Crystal, Symmetry, experimental value, Theory, Enthalpy of formation [eV per atom]
silver titanium telluride (Ag4TiTe4), P-43m, -, r2SCAN+rVV10, -0.27
strontium tungsten oxide (Sr2WO5), Pnma, -, r2SCAN, -2.96
intermetallic Pd3Pb, Pm-3m, "formation enthalpy = -118 kJ/mol, or -0.307 eV per atom (give or take 0.032, by direct synthesis calorimetry)", r2SCAN, -0.31
Ba2CuO2I, R-3m, -, r2SCAN+rVV10, -2.16